Simulation summary

AuAg$_{3}$ [Fm-3m, no. 225]
functional: PBE
density of states within about 0.2 eV of the Fermi level: 0.280 states/eV per atom
mean Fermi velocity: 12.40 10⁵ m/s

ZrS [P4/nmm], +2.25% shear strain between [100] and [001]
functional: AM05
density of states within about 0.2 eV of the Fermi level: 0.653 states/eV per atom
energy relative to the unstrained cell: 0.790 meV/atom
shear stress: 0.769 GPa

Cu3Au-type SnNi$_{3}$
functional: r2SCAN
remark: doubtful: the average over energy may be far from the value at the Fermi level itself, and can even change the other way
density of states within about 0.2 eV of the Fermi level: 0.673 states/eV per atom

AlCuTi$_{2}$ [Pmm2, no. 25], in the Ru$_{2}$CuAl lattice
functional: PBEsol
density of states within about 0.2 eV of the Fermi level: 1.087 states/eV per atom
mean Fermi velocity: 2.352 10⁵ m/s
Drude plasma energy (mean over directions): 4.072 eV
resistivity times mean free path, ρλ (mean over directions): 9.174 10⁻¹⁶ Ω m²

alpha-tantalum hemicarbide, (0001) in-plane biaxial strain of -3.6%, no out-of-plane cell relaxation
functional: r2SCAN
density of states within about 0.2 eV of the Fermi level: 0.211 states/eV per atom
Drude plasma energy (mean over directions): 4.047 eV
Drude plasma energy (in the basal plane): 3.996 eV
Drude plasma energy (along c): 4.147 eV
resistivity times mean free path, ρλ (mean over directions): 20.38 10⁻¹⁶ Ω m²
resistivity times mean free path, ρλ (in the basal plane): 20.71 10⁻¹⁶ Ω m²

TaMo [P4/nmm]
functional: AM05
density of states within about 0.2 eV of the Fermi level: 0.580 states/eV per atom
mean Fermi velocity: 7.359 10⁵ m/s

TlLiGe [F-43m, no. 216]
functional: SCAN
density of states within about 0.2 eV of the Fermi level: 0.113 states/eV per atom

molybdenum [Im-3m, no. 229], -0.8% (001) biaxial strain
functional: LDA
density of states within about 0.2 eV of the Fermi level: 0.630 states/eV per atom
mean Fermi velocity: 8.049 10⁵ m/s
Drude plasma energy (mean over directions): 9.001 eV
Drude plasma energy (in the basal plane): 9.004 eV
Drude plasma energy (along c): 8.994 eV
resistivity times mean free path, ρλ (mean over directions): 5.716 10⁻¹⁶ Ω m²
experimental value: Mo (Im-3m): product of resistivity and mean free path 7.7 10⁻¹⁶ Ω m² (film, 295 K, by Fuchs' model, Fuchs-Sondheimer fit of resistivity against thickness); unstrained Mo (Im-3m): plasma energy 5.78 eV (from infrared Drude fit, optical), plasma energy 7.2 eV (295 K, Drude fit)